DFT results

crystal, symmetry, measured, theory, cell volume per atom [Å3/atom]
V3WSi2C2, P3m1, -, r²SCAN, 11.6
SrAuZn3, Fmm2, -, vdW-DF, 22.3
Mo2WH3, Cmcm, -, r²SCAN, 8.7
BaAg2HfSe2S2, C2, -, r2SCAN-L, 26.8
NaInRuH6, P312, -, GGA-PBEsol, 11.2
Lu2NbPO8, P-42m, -, GGA-PBEsol, 11.0
BaCo2Ge2, I4/mmm, -, BLYP, 20.9
Cs2MgCl4, I4/mmm, Cs2MgCl4 (Pnma): volume 34.72 Å³/atom (diffraction), PBEsol+D3(BJ), 29.2